Relaxed structures from a DFT study of interstitial Mn in La2O3 (P-3m1)

They can include metastable forms and reference structures, such as a clean host or a free molecule. Learned potentials proposed many of the starting structures, and made any amorphous part.

A periodic cell (La24MnO36, charge +2, net moment 5 μB), relaxed in DD-RSH-CAM:
61
Lattice="7.8705 0 -6.1266 -3.9353 6.8161 -6.1266 3.9353 6.8161 6.1266" pbc="T T T"
O 6.022 5.584 -8.312
O 3.938 9.138 -8.315
O 1.966 5.761 -8.088
La 3.963 4.464 -7.768
La 1.885 8.134 -7.768
La 5.898 7.924 -7.62
O 5.718 3.403 -6.156
O -0.044 7.033 -6.156
O 4.079 6.866 -6.084
O 7.725 6.926 -6.115
O 5.857 10.277 -6.119
La 2.013 5.942 -5.249
La 3.933 2.292 -4.71
La 7.885 9.069 -4.677
La 7.947 2.201 -4.556
La -1.83 5.623 -4.561
La -0.051 9.076 -4.577
La 3.957 9.137 -4.606
La 5.903 12.527 -4.613
O 0.277 4.542 -4.451
La 5.708 5.745 -4.485
O 7.786 4.577 -4.171
O 5.881 1.157 -3.953
O 1.994 7.878 -4.011
O 7.893 11.421 -4.033
O 3.542 4.608 -3.911
O -1.972 7.843 -3.883
O 5.882 7.984 -3.934
O 3.976 11.4 -3.911
Mn 1.678 3.916 -3.096
O 0.201 2.647 -2.267
O 7.944 9.059 -2.311
O 3.851 2.419 -2.223
O 5.87 5.668 -2.175
O 9.844 5.671 -2.201
O 0.003 9.088 -2.167
O 3.892 9.069 -2.165
O 1.987 12.492 -2.129
O 1.808 5.481 -1.805
La 1.919 7.863 -1.614
La 5.969 8.012 -1.553
La 9.895 7.969 -1.565
La 1.963 1.136 -1.47
La 7.886 4.577 -1.535
La 0.012 11.342 -1.513
La 3.92 11.302 -1.534
La 4.014 4.612 -1.302
La -0.208 4.633 -0.892
O 6.104 10.071 -0.237
O -0.036 0.19 -0.111
O 7.957 6.853 -0.051
O 5.908 3.477 -0.049
O 3.94 6.798 0.03
O 1.952 10.126 -0.007
O 2.025 3.254 0.221
La 3.858 8.976 1.304
La 2.009 5.651 1.566
La 5.93 5.722 1.586
O 5.881 8.001 2.14
O 3.979 4.571 2.191
O 2.032 7.924 2.17

A periodic cell (La24MnO36, charge +1, net moment 4 μB), relaxed in DD-RSH-CAM:
61
Lattice="7.8705 0 -6.1266 -3.9353 6.8161 -6.1266 3.9353 6.8161 6.1266" pbc="T T T"
O 2.035 5.629 -8.346
O 3.889 9.124 -8.318
O 6.118 5.802 -7.806
La 4.039 4.58 -7.73
La 1.92 7.927 -7.68
La 5.74 8.132 -7.431
O 0.069 6.9 -6.28
O 5.98 3.244 -6.155
O 5.886 10.281 -6.238
O 1.886 3.47 -6.114
O 3.801 6.943 -6.143
La -2.156 5.569 -5.228
La 3.976 2.278 -4.675
La 2.038 5.659 -4.706
La 5.973 5.706 -4.693
La -0.027 9.155 -4.72
La 7.876 2.162 -4.576
La 7.955 9.046 -4.575
La 3.827 9.068 -4.584
La 5.907 12.477 -4.643
O 7.885 4.517 -4.093
O 3.993 4.584 -4.073
O 5.882 7.977 -4.078
O 5.872 1.09 -3.962
O 1.86 7.913 -3.965
O 3.917 11.356 -3.969
O 7.988 11.408 -3.953
O -0.089 4.689 -3.927
O -1.953 7.792 -3.94
Mn -0.545 6.527 -3.189
O 3.948 2.342 -2.276
O 5.92 5.719 -2.282
O 0.067 2.276 -2.2
O 1.902 5.642 -2.189
O 9.803 5.667 -2.241
O -0.105 8.938 -2.229
O 3.928 9.065 -2.225
O 7.852 9.12 -2.151
O 1.954 12.463 -2.001
La 2.054 1.163 -1.631
La 3.963 4.598 -1.613
La 7.85 4.599 -1.582
La 5.889 7.954 -1.568
La -0.096 11.269 -1.608
La 4.014 11.333 -1.601
La 1.95 7.947 -1.482
La 9.876 7.942 -1.495
La 0.116 4.347 -1.301
O 2.006 3.289 -0.053
O 3.985 6.779 -0.061
O 5.828 3.455 0.002
O 7.847 6.758 -0.046
O 11.62 6.835 -0.011
O 1.961 10.033 -0.029
O 0.257 6.964 0.22
La 5.896 5.688 1.489
La 1.985 5.766 1.517
La 3.945 9.185 1.526
O 5.927 7.953 2.118
O 3.958 4.538 2.162
O 2.054 7.994 2.252

A periodic cell (La24MnO36, net moment 3 μB), relaxed in DD-RSH-CAM with forces of up to 0.12 eV/Å left:
61
Lattice="7.8705 0 -6.1266 -3.9353 6.8161 -6.1266 3.9353 6.8161 6.1266" pbc="T T T"
Mn 3.932 6.817 -9.255
O 5.735 5.774 -8.266
O 3.934 8.747 -8.278
O 2.15 5.764 -8.234
La 1.843 8.041 -7.467
La 6.059 8.054 -7.501
La 3.935 4.412 -7.448
O 5.867 3.432 -6.115
O -0.031 6.747 -6.122
O 5.945 10.182 -6.143
O 3.921 6.802 -5.876
La 5.791 12.396 -4.914
La -1.832 5.553 -4.818
La 7.867 2.492 -4.703
La 1.985 5.717 -4.58
La 5.809 5.702 -4.55
La 3.91 9.028 -4.597
La -0.184 9.096 -4.563
La 7.913 9.163 -4.568
La 4.087 2.193 -4.506
O -2.206 7.751 -4.07
O 6.111 0.931 -4.01
O 3.857 4.486 -3.954
O 7.84 4.707 -4.035
O 1.899 7.983 -3.984
O 5.946 7.996 -3.961
O 3.977 11.347 -3.999
O 7.864 11.54 -4.012
O 0.014 4.547 -3.919
O -0.01 2.329 -2.167
O 1.978 5.7 -2.159
O 9.772 5.691 -2.184
O 0.065 9.086 -2.209
O 3.952 9.099 -2.213
O 7.889 9.112 -2.193
O 2.023 12.458 -2.222
O 3.86 2.2 -2.127
O 5.88 5.73 -2.145
La 7.812 4.39 -1.68
La 1.871 1.084 -1.553
La 9.869 7.921 -1.562
La -0.024 11.395 -1.642
La 4.06 11.383 -1.616
La 3.948 4.505 -1.538
La -0.036 4.625 -1.547
La 1.992 7.97 -1.518
La 5.913 7.97 -1.516
O 5.924 3.398 -0.081
O 0.034 6.912 -0.11
O 5.873 10.234 -0.109
O 1.935 3.457 -0.004
O 3.979 6.897 0.011
O 2.016 10.215 0.043
O 7.907 6.842 0.052
La 1.985 5.685 1.502
La 5.932 5.693 1.468
La 3.971 9.076 1.503
O 3.989 4.579 2.094
O 1.987 7.968 2.161
O 5.923 7.953 2.163
O 3.891 6.731 5.826

A periodic cell (La24MnO36, charge -1, net moment 2 μB), relaxed in DD-RSH-CAM with forces of up to 0.12 eV/Å left:
61
Lattice="7.8705 0 -6.1266 -3.9353 6.8161 -6.1266 3.9353 6.8161 6.1266" pbc="T T T"
O 1.948 5.635 -8.265
O 5.807 5.647 -8.295
O 3.895 9.014 -8.269
La 3.907 4.489 -7.655
La 1.936 7.91 -7.606
La 5.85 7.918 -7.619
O 2.011 10.2 -6.157
O 5.836 3.357 -6.103
O 7.549 6.727 -6.148
O 3.891 6.793 -6.06
O -0.002 6.854 -6.14
O 1.969 3.482 -6.037
O 5.84 10.164 -6.039
La 7.795 2.142 -4.609
La 4.026 2.27 -4.616
La -2.056 5.668 -4.61
La 5.858 5.675 -4.615
La 2.04 5.762 -4.589
La -0.034 9.003 -4.61
La 3.958 9.104 -4.584
La 7.828 9.082 -4.626
La 5.841 12.456 -4.611
O 1.963 7.995 -3.951
O 5.882 1.06 -3.901
O 7.696 4.363 -3.902
O 3.907 4.532 -3.929
O -0.015 4.794 -3.865
O -2.009 7.921 -3.937
O 5.899 7.952 -3.932
O 3.929 11.344 -3.902
O 7.801 11.33 -3.947
O 5.933 5.656 -2.261
O 1.994 5.737 -2.184
O 3.941 9.076 -2.189
O 7.916 9.051 -2.207
O 3.962 2.276 -2.122
O 0.035 2.442 -2.063
O 9.716 5.562 -2.074
O -0.048 9.051 -2.104
O 2.008 12.518 -2.121
La 9.913 7.894 -1.64
La 1.984 1.143 -1.52
La 3.958 4.545 -1.518
La 5.942 7.892 -1.532
La 1.926 8.023 -1.546
La 3.92 11.341 -1.487
La 0.019 11.382 -1.507
La 7.748 4.451 -1.437
La -0.03 4.706 -1.443
O 4.509 6.493 -0.168
O 7.888 6.825 0.029
O 11.748 6.823 0.006
O 1.843 10.489 -0.024
O 1.958 3.35 0.138
Mn 3.215 7.228 0.878
La 5.896 5.703 1.623
La 1.827 5.203 1.706
La 4.25 9.454 1.696
O 1.935 7.962 2.06
O 3.978 4.357 2.227
O 6.044 8.047 2.224

A periodic cell (La24MnO36, charge -2, net moment 1 μB), relaxed in DD-RSH-CAM:
61
Lattice="7.8705 0 -6.1266 -3.9353 6.8161 -6.1266 3.9353 6.8161 6.1266" pbc="T T T"
O 1.968 5.688 -8.346
O 5.871 5.694 -8.302
O 3.9 9.018 -8.305
La 3.913 4.571 -7.638
La 1.939 7.893 -7.624
La 5.851 7.924 -7.602
O 7.775 0.092 -6.165
O 3.932 6.737 -6.178
O 5.852 3.399 -6.148
O 2.029 3.48 -6.091
O 0.022 6.836 -6.121
O 1.925 10.13 -6.131
O 5.558 10.189 -6.063
O 7.755 6.547 -6.048
La 7.884 2.225 -4.599
La 3.955 2.258 -4.629
La 1.949 5.541 -4.637
La 5.875 5.628 -4.584
La -1.943 5.673 -4.597
La 3.89 9.118 -4.59
La 7.72 9.109 -4.568
La 5.89 12.483 -4.639
La 0.057 9.088 -4.47
O 5.899 1.107 -3.968
O 1.985 7.796 -3.994
O 5.866 7.888 -3.973
O 3.904 11.418 -4.005
O 3.944 4.496 -3.917
O 7.818 4.454 -3.94
O -1.943 7.968 -3.909
O 7.845 11.37 -3.888
O 0.007 4.59 -3.835
O 3.959 2.238 -2.184
O -0.052 2.352 -2.16
O 2.01 5.492 -2.157
O 9.533 5.761 -2.219
O 4.079 9.046 -2.2
O 2.024 12.658 -2.206
O 5.866 5.635 -2.119
O 7.797 9.112 -2.147
O -0.057 9.065 -2.02
La -0.138 11.903 -1.784
La 2.251 7.658 -1.648
La 3.927 11.372 -1.602
La 1.939 1.231 -1.53
La 3.961 4.422 -1.454
La 7.794 4.447 -1.481
La -0.049 4.553 -1.468
La 5.933 7.907 -1.488
La 9.804 8.036 -1.547
Mn 1.185 9.889 -0.837
O 3.933 6.849 -0.082
O 1.919 3.314 -0.028
O 7.792 6.863 0.054
O 2.558 10.542 0.171
La 1.812 5.772 1.505
La 5.854 5.755 1.545
La 3.889 9.077 1.579
O 3.802 4.582 1.991
O 5.928 8.046 2.136
O 1.822 8.067 2.192

A periodic cell (La24MnO36, charge -3, net moment 4 μB), relaxed in DD-RSH-CAM with forces of up to 0.31 eV/Å left:
61
Lattice="7.8705 0 -6.1266 -3.9353 6.8161 -6.1266 3.9353 6.8161 6.1266" pbc="T T T"
O 5.948 5.472 -8.363
O 1.847 5.702 -8.045
O 4.011 9.039 -7.944
La 6.048 7.666 -7.66
La 1.919 7.992 -7.67
La 3.913 4.507 -7.536
O 4.367 6.592 -6.207
O -0.482 6.884 -6.196
O 2.33 3.232 -6.134
O 5.956 3.264 -6.113
O 5.767 10.738 -6.046
O 2.028 7.986 -5.357
La 4.218 8.999 -5.319
La -0.018 8.999 -4.833
La 7.899 2.244 -4.553
La 3.934 2.266 -4.602
La 6.008 5.697 -4.64
La -1.998 5.781 -4.554
La 7.976 9.356 -4.628
La 2.133 5.866 -4.427
La 5.73 12.424 -4.417
O 0.156 4.54 -4.21
O 6.049 8.115 -4.229
O 4.046 4.533 -3.974
O 5.918 1.119 -3.926
O 7.899 4.445 -3.831
O -1.923 8.096 -3.798
O 7.742 11.517 -3.773
O 3.933 10.912 -3.681
Mn 2.727 9.347 -2.999
O -0.152 2.162 -2.364
O 9.894 5.812 -2.291
O 6.047 5.902 -2.277
O 7.963 9.034 -2.207
O 1.88 12.547 -2.245
O 3.92 2.322 -2.1
O 2.001 5.483 -2.094
La 5.76 8.108 -1.761
La 1.863 1.153 -1.567
La 0.024 4.392 -1.62
La 4.129 4.673 -1.587
La 7.919 4.691 -1.495
La 0.031 11.23 -1.534
La 9.858 7.935 -1.368
La 3.743 11.562 -1.212
O 3.77 9.218 -1.071
La 1.826 7.613 -1.032
O -0.141 8.967 -0.85
O 5.97 3.853 -0.169
O -0.025 6.211 -0.065
O 0.045 0.249 0.017
O 1.764 3.228 0.045
O 4.085 6.478 0.068
O 7.999 6.658 0.151
O 1.709 10.835 0.167
La 4.072 9.071 1.348
La 1.964 5.529 1.512
La 5.844 5.579 1.519
O 1.974 7.943 1.499
O 5.935 7.926 2.129
O 3.816 4.351 2.16

A periodic cell (La24MnO36, charge -4, net moment 3 μB), relaxed in DD-RSH-CAM with forces of up to 0.15 eV/Å left:
61
Lattice="7.8705 0 -6.1266 -3.9353 6.8161 -6.1266 3.9353 6.8161 6.1266" pbc="T T T"
O 5.968 5.611 -8.488
O 3.946 9.07 -8.016
O 2.104 5.872 -7.923
La 6.041 7.846 -7.708
La 1.678 8.099 -7.742
La 3.97 4.569 -7.639
O 6.263 9.864 -6.316
O 6.117 3.459 -6.156
O -0.125 7.089 -6.19
O 4.345 6.373 -6.052
O 7.849 0.355 -6.027
O 2.273 3.418 -6.01
La 3.974 8.725 -5.387
O 3.993 11.198 -5.004
La -2.07 5.734 -4.682
La 3.826 2.213 -4.575
La 2.16 5.579 -4.644
La 0.159 9.045 -4.627
La 7.781 9.163 -4.567
La 7.919 2.334 -4.547
La 5.982 5.622 -4.514
La 5.787 12.618 -4.384
O 0.012 4.603 -4.284
O 2.112 7.802 -4.027
O 7.808 11.501 -3.966
O 5.936 1.315 -3.931
O 5.896 7.851 -3.883
O -1.94 7.982 -3.949
O 4.053 4.543 -3.83
O 7.944 4.555 -3.786
Mn 4.04 10.242 -3.3
O -0.063 2.366 -2.337
O 1.957 5.646 -2.281
O 0.103 8.938 -2.283
O 3.672 2.45 -2.224
O 7.947 9.112 -2.168
O 5.96 5.724 -1.952
O 9.888 5.684 -2.014
O 1.757 12.603 -1.858
O 3.996 9.218 -1.668
La 1.86 1.219 -1.556
La 0.016 4.551 -1.563
La 2.047 7.908 -1.61
La 6.018 8.038 -1.503
La 0 11.167 -1.514
La 3.933 4.617 -1.421
La 9.885 7.982 -1.447
La 7.913 4.592 -1.338
La 3.909 11.743 -1.151
O 5.549 3.277 -0.133
O 0.001 6.694 -0.076
O 1.803 3.523 -0.002
O 3.624 6.772 -0.027
O 7.955 7.089 -0.017
O 1.728 10.216 0.147
La 3.795 9.09 1.401
La 1.974 5.687 1.57
La 5.983 5.617 1.759
O 5.7 7.915 2.07
O 3.906 4.527 2.197
O 1.92 7.928 2.194

A periodic cell (La24MnO36, charge -5, net moment 2 μB), relaxed in DD-RSH-CAM:
61
Lattice="7.8705 0 -6.1266 -3.9353 6.8161 -6.1266 3.9353 6.8161 6.1266" pbc="T T T"
O 5.879 5.393 -8.343
O 1.899 5.705 -8.063
O 3.948 9.084 -7.859
La 5.909 7.627 -7.664
La 3.871 4.498 -7.554
La 1.867 7.948 -7.435
O 4.234 6.506 -6.214
O 7.705 6.487 -6.178
O -0.289 6.801 -6.153
O 7.751 0.183 -6.126
O 5.907 3.188 -6.129
O 6.053 10.772 -6.035
La 4.168 9.345 -5.236
O 2.114 8.066 -4.984
La 7.925 9.331 -4.677
La 3.955 2.246 -4.568
La -1.833 5.652 -4.561
La 5.89 5.817 -4.598
La 7.823 2.273 -4.54
La 5.948 12.623 -4.519
La 2.069 5.775 -4.351
La 0.025 8.929 -4.298
O 0.146 4.396 -4.087
O 6.062 8.163 -4.123
O 4.028 4.481 -3.924
O 7.863 4.501 -3.885
O -2.107 7.917 -3.852
O 4.064 11.486 -3.903
O 7.833 11.477 -3.84
O 5.894 1.204 -3.736
Mn 2.904 8.552 -3.21
O -0.035 2.173 -2.358
O 9.873 5.779 -2.346
O 6.073 5.851 -2.254
O 7.936 9.102 -2.307
O 1.881 12.603 -2.165
O 3.921 2.323 -2.005
O 1.99 5.36 -1.888
La 5.888 8.049 -1.681
O -0.265 9.105 -1.723
La -0.016 4.412 -1.564
La 9.839 7.969 -1.58
O 3.844 9.111 -1.574
La 4.136 4.688 -1.526
La 7.934 4.694 -1.524
La -0.015 11.366 -1.515
La 3.747 11.414 -1.529
La 1.932 1.201 -1.447
La 1.719 7.733 -1.165
O 6.022 3.906 -0.145
O 8.072 6.898 -0.057
O 6.17 9.947 -0.009
O 1.614 3.21 0.102
O 4.084 6.586 0.147
O 1.803 10.565 0.101
La 1.947 5.566 1.448
La 4.059 8.978 1.369
La 5.86 5.557 1.581
O 1.951 7.943 1.809
O 3.812 4.417 2.176
O 5.965 7.93 2.192

A periodic cell (La24MnO36, charge -3), relaxed in DD-RSH-CAM with forces of up to 0.11 eV/Å left:
61
Lattice="7.8705 0 -6.1266 -3.9353 6.8161 -6.1266 3.9353 6.8161 6.1266" pbc="T T T"
O 5.932 5.54 -8.336
O 1.909 5.728 -8.098
O 3.972 9.087 -7.872
La 5.934 7.731 -7.609
La 3.905 4.532 -7.546
La 1.877 7.991 -7.502
O 5.945 3.21 -6.172
O 4.264 6.543 -6.206
O 7.758 6.522 -6.178
O -0.344 6.816 -6.165
O 7.816 0.105 -6.077
O 6.029 10.615 -6.054
O 2.075 8.068 -5.123
La 4.14 9.246 -5.135
La 3.951 2.247 -4.595
La -1.928 5.667 -4.573
La 5.905 5.801 -4.593
La 7.959 9.3 -4.604
La 7.866 2.245 -4.547
La 5.896 12.568 -4.513
La 2.116 5.802 -4.399
La 0.013 8.961 -4.39
O 6.039 8.166 -4.172
O 0.1 4.493 -4.032
O 4.029 4.478 -3.963
O 7.881 4.484 -3.876
O 3.992 11.35 -3.874
O 5.916 1.188 -3.808
O -2.008 7.938 -3.794
O 7.822 11.461 -3.797
Mn 2.821 8.47 -3.259
O -0.049 2.183 -2.312
O 9.888 5.738 -2.284
O 6.073 5.877 -2.238
O 7.895 9.075 -2.236
O 1.905 12.521 -2.205
O 3.916 2.319 -2.076
O 1.95 5.41 -1.926
O -0.081 9.07 -1.896
La 5.757 8.076 -1.715
O 3.661 9.18 -1.649
La 1.948 1.17 -1.48
La -0.036 4.401 -1.521
La 4.115 4.678 -1.547
La 7.907 4.675 -1.512
La 9.823 7.956 -1.548
La -0.016 11.358 -1.472
La 3.824 11.479 -1.453
La 1.835 7.651 -1.143
O 5.996 3.894 -0.14
O 6.044 10.045 -0.032
O 1.684 3.191 0.111
O 4.053 6.63 0.081
O 8.08 6.816 0.057
O 1.768 10.556 0.155
La 4.028 9.072 1.437
La 1.974 5.556 1.52
La 5.895 5.644 1.529
O 1.969 7.927 1.912
O 3.914 4.409 2.19
O 5.94 7.957 2.169

A periodic cell (La24MnO36, charge -3, net moment 2 μB), relaxed in DD-RSH-CAM:
61
Lattice="7.8705 0 -6.1266 -3.9353 6.8161 -6.1266 3.9353 6.8161 6.1266" pbc="T T T"
O 5.925 5.495 -8.344
O 1.911 5.72 -8.088
O 3.968 9.115 -7.801
La 3.892 4.518 -7.555
La 5.89 7.694 -7.616
La 1.878 7.961 -7.457
O 5.95 3.197 -6.158
O 4.218 6.51 -6.21
O 7.727 6.538 -6.177
O -0.311 6.79 -6.166
O 7.802 0.137 -6.087
O 6.026 10.646 -6.045
La 4.151 9.406 -5.19
O 2.064 8.04 -5.006
La 3.975 2.246 -4.569
La 7.862 2.262 -4.552
La -1.902 5.659 -4.587
La 5.869 5.828 -4.589
La 7.93 9.314 -4.624
La 5.951 12.625 -4.528
La 2.078 5.705 -4.413
La -0.008 8.963 -4.375
O 6.007 8.199 -4.162
O 0.099 4.452 -4.046
O 4.018 4.48 -3.933
O 7.853 4.5 -3.896
O 4.075 11.445 -3.921
O 5.935 1.209 -3.757
O -2.059 7.916 -3.8
O 7.834 11.471 -3.819
Mn 2.895 8.442 -3.21
O -0.035 2.167 -2.334
O 9.889 5.756 -2.313
O 6.051 5.874 -2.252
O 7.923 9.079 -2.27
O 1.889 12.56 -2.202
O 3.932 2.32 -2.042
O 1.912 5.39 -1.905
O -0.172 9.039 -1.854
La 5.842 8.066 -1.669
La 9.841 7.956 -1.556
O 3.805 9.149 -1.589
La 1.957 1.172 -1.475
La -0.057 4.378 -1.53
La 4.095 4.696 -1.531
La 7.904 4.718 -1.545
La -0.002 11.331 -1.514
La 3.791 11.446 -1.519
La 1.736 7.673 -1.076
O 6.004 3.9 -0.149
O 8.092 6.869 -0.014
O 6.118 10.052 0.021
O 1.729 3.184 0.146
O 4.053 6.617 0.111
O 1.768 10.544 0.101
La 4.055 9.023 1.402
La 1.965 5.542 1.489
La 5.875 5.598 1.547
O 1.958 7.927 1.776
O 3.856 4.414 2.178
O 5.966 7.943 2.166

A periodic cell (La24MnO36, charge -5, net moment 4 μB), relaxed in DD-RSH-CAM:
61
Lattice="7.8705 0 -6.1266 -3.9353 6.8161 -6.1266 3.9353 6.8161 6.1266" pbc="T T T"
O 5.884 5.403 -8.317
O 1.834 5.776 -8.029
La 3.805 4.474 -7.639
La 5.899 7.607 -7.489
O 4.018 9.106 -7.535
La 1.899 7.994 -7.385
O 4.121 6.312 -6.213
O 7.812 0.238 -6.12
O 5.934 3.163 -6.119
O -0.283 7.018 -6.068
O 5.928 10.905 -6.031
La 4.221 9.526 -5.068
O 2.207 8.12 -4.913
O 6.095 8.035 -4.793
La 7.924 9.419 -4.762
La 5.922 5.684 -4.663
La 3.975 2.217 -4.596
La 7.865 2.25 -4.62
La -1.824 5.736 -4.539
La 5.927 12.691 -4.458
La 2.131 5.767 -4.427
La 0.021 8.877 -4.333
O 0.174 4.42 -4.191
O 3.948 11.676 -3.951
O 4.042 4.452 -3.943
O 7.866 11.591 -3.883
O 7.869 4.414 -3.793
O 5.98 1.276 -3.672
O -2.094 8.014 -3.703
Mn 2.872 8.546 -3.086
O -0.059 2.138 -2.437
O 7.951 9.027 -2.408
O 9.871 5.808 -2.34
O 6.071 5.918 -2.305
O 3.933 2.314 -2.053
O 1.861 12.603 -2.146
O 2.011 5.317 -2.045
La 5.853 8.155 -1.818
La -0.004 4.368 -1.658
La 4.147 4.656 -1.56
La 9.833 7.977 -1.554
La 3.75 11.376 -1.575
La 1.944 1.21 -1.505
La 7.928 4.749 -1.482
La -0.015 11.36 -1.453
O 3.699 9.027 -1.35
O -0.196 9.04 -1.219
La 1.685 7.525 -1.074
O 5.988 3.934 -0.128
O -0.019 6.164 -0.062
O 6.177 9.89 -0.068
O 1.644 3.213 0.049
O 8.214 6.969 -0.027
O 3.947 6.417 0.141
O 1.82 10.743 0.124
La 4.041 9.008 1.279
La 1.94 5.493 1.485
La 5.746 5.573 1.6
O 1.909 7.939 1.551
O 5.947 7.922 2.135
O 3.783 4.329 2.292

A periodic cell (La24MnO36, charge -5, net moment 2 μB), relaxed in DD-RSH-CAM with forces of up to 0.11 eV/Å left:
61
Lattice="7.8705 0 -6.1266 -3.9353 6.8161 -6.1266 3.9353 6.8161 6.1266" pbc="T T T"
O 5.884 5.408 -8.322
O 1.835 5.762 -8.049
La 3.808 4.482 -7.643
O 4.015 9.11 -7.581
La 5.905 7.615 -7.499
La 1.906 7.983 -7.399
O 4.121 6.322 -6.223
O 7.806 0.245 -6.111
O 5.926 3.167 -6.127
O -0.269 7.025 -6.067
O 5.929 10.91 -6.04
La 4.216 9.527 -5.078
O 2.219 8.11 -4.901
O 6.093 8.049 -4.802
La 7.933 9.412 -4.765
La 5.918 5.7 -4.664
La 3.97 2.219 -4.593
La 7.871 2.259 -4.604
La -1.818 5.743 -4.54
La 5.939 12.701 -4.476
La 2.122 5.766 -4.421
La 0.04 8.877 -4.348
O 0.17 4.422 -4.18
O 3.961 11.695 -3.981
O 4.041 4.456 -3.946
O 7.854 11.574 -3.882
O 7.861 4.428 -3.797
O 5.977 1.281 -3.678
O -2.077 8.025 -3.71
Mn 2.91 8.558 -3.068
O -0.064 2.14 -2.427
O 7.931 9.035 -2.407
O 9.868 5.812 -2.337
O 6.062 5.918 -2.298
O 3.933 2.301 -2.057
O 2.013 5.31 -2.051
O 1.861 12.598 -2.146
La 5.848 8.145 -1.78
La -0.007 4.37 -1.653
La 4.144 4.638 -1.562
La 9.825 7.983 -1.558
La 3.746 11.348 -1.6
La 1.938 1.205 -1.505
La 7.921 4.751 -1.49
La -0.016 11.358 -1.451
O 3.683 8.981 -1.268
O -0.187 9.037 -1.188
La 1.684 7.514 -1.081
O 5.981 3.916 -0.127
O -0.027 6.164 -0.059
O 6.179 9.914 -0.065
O 8.202 6.982 -0.039
O 1.654 3.214 0.06
O 3.955 6.389 0.144
O 1.814 10.76 0.124
La 4.039 9.014 1.284
La 1.945 5.492 1.487
La 5.746 5.568 1.603
O 1.916 7.939 1.555
O 5.942 7.919 2.13
O 3.78 4.318 2.299

A periodic cell (La24MnO36, charge -5), relaxed in DD-RSH-CAM with forces of up to 0.11 eV/Å left:
61
Lattice="7.8705 0 -6.1266 -3.9353 6.8161 -6.1266 3.9353 6.8161 6.1266" pbc="T T T"
O 5.931 5.507 -8.358
O 1.897 5.69 -8.102
O 3.94 9.074 -7.872
La 3.885 4.496 -7.578
La 5.86 7.69 -7.583
La 1.86 7.928 -7.472
O 5.92 3.216 -6.171
O 4.217 6.454 -6.195
O 7.727 6.47 -6.154
O -0.328 6.788 -6.182
O 7.815 0.174 -6.071
O 5.994 10.696 -6.066
O 2.1 8.03 -5.084
La 4.058 9.333 -5.036
La 7.94 9.308 -4.682
La 3.967 2.241 -4.597
La -1.885 5.67 -4.6
La 5.91 5.791 -4.585
La 7.886 2.253 -4.523
La 5.951 12.615 -4.549
La 2.158 5.803 -4.361
La 0.126 8.966 -4.283
O 6.05 8.156 -4.228
O 0.13 4.483 -4.077
O 4.055 4.47 -3.914
O 7.872 4.484 -3.854
O 4.047 11.526 -3.94
O 5.927 1.203 -3.771
O -2.008 7.925 -3.791
O 7.84 11.462 -3.849
Mn 2.82 8.471 -3.152
O -0.033 2.183 -2.352
O 9.869 5.77 -2.328
O 7.921 9.081 -2.331
O 6.085 5.858 -2.227
O 1.829 12.611 -2.185
O 3.931 2.32 -2.023
O 1.954 5.395 -1.935
O -0.234 9.034 -1.757
La 5.812 8.065 -1.74
La 9.833 7.971 -1.59
La 3.706 11.389 -1.579
La 1.944 1.202 -1.462
La -0.024 4.39 -1.544
La 4.117 4.694 -1.524
La 7.936 4.673 -1.491
La -0.017 11.324 -1.533
O 3.821 9.108 -1.278
La 1.811 7.762 -1.183
O 5.999 3.893 -0.124
O 8.142 6.893 -0.043
O 6.241 9.984 -0.013
O 1.589 3.225 0.067
O 4.062 6.545 0.143
O 1.734 10.598 0.092
La 4.079 9.038 1.343
La 1.93 5.593 1.456
La 5.825 5.578 1.573
O 1.978 7.958 1.84
O 3.781 4.405 2.161
O 5.963 7.951 2.166

A periodic cell (La24MnO36, charge -5, net moment 4 μB), relaxed in DD-RSH-CAM with forces of up to 0.12 eV/Å left:
61
Lattice="7.8705 0 -6.1266 -3.9353 6.8161 -6.1266 3.9353 6.8161 6.1266" pbc="T T T"
O 5.932 5.45 -8.345
O 1.875 5.692 -8.053
O 4.01 9.079 -7.849
La 5.986 7.673 -7.632
La 1.93 7.952 -7.613
La 3.905 4.521 -7.542
O 4.329 6.513 -6.235
O -0.428 6.825 -6.228
O 7.835 0.221 -6.113
O 5.938 3.215 -6.144
O 7.823 6.237 -6.147
O 5.851 10.841 -6.089
O 2.053 7.988 -5.332
La 4.093 9.325 -5.247
La -0.005 8.947 -4.746
La 7.968 9.383 -4.655
La 3.951 2.256 -4.619
La 7.881 2.265 -4.587
La 5.956 5.775 -4.635
La -1.878 5.756 -4.543
La 5.862 12.575 -4.504
La 2.115 5.855 -4.384
O 6.047 8.174 -4.267
O 0.184 4.463 -4.164
O 4.069 4.514 -3.954
O 5.935 1.204 -3.858
O 7.854 4.459 -3.835
O -2.014 8.066 -3.803
O 4.042 11.316 -3.826
O 7.803 11.543 -3.804
Mn 2.627 8.847 -3.096
O -0.078 2.167 -2.358
O 9.898 5.803 -2.332
O 6.044 5.951 -2.264
O 7.938 9.072 -2.271
O 1.822 12.539 -2.219
O 3.917 2.305 -2.063
O 2.022 5.388 -2.007
La 5.77 8.153 -1.821
La 0.022 4.409 -1.62
La 4.139 4.664 -1.569
La 1.889 1.142 -1.547
La 7.933 4.741 -1.517
La 9.837 7.961 -1.496
La -0.008 11.246 -1.494
La 3.707 11.451 -1.399
La 1.773 7.614 -0.982
O 3.799 9.142 -1.02
O -0.187 8.998 -0.874
O 6.007 3.89 -0.189
O 8.148 6.834 0.01
O 6.288 9.967 -0.03
O 1.705 3.202 0.062
O 4.001 6.373 0.172
O 1.756 10.809 0.152
La 4.087 9.021 1.347
La 1.969 5.507 1.492
La 5.815 5.481 1.584
O 1.965 7.942 1.64
O 5.97 7.876 2.136
O 3.766 4.286 2.24
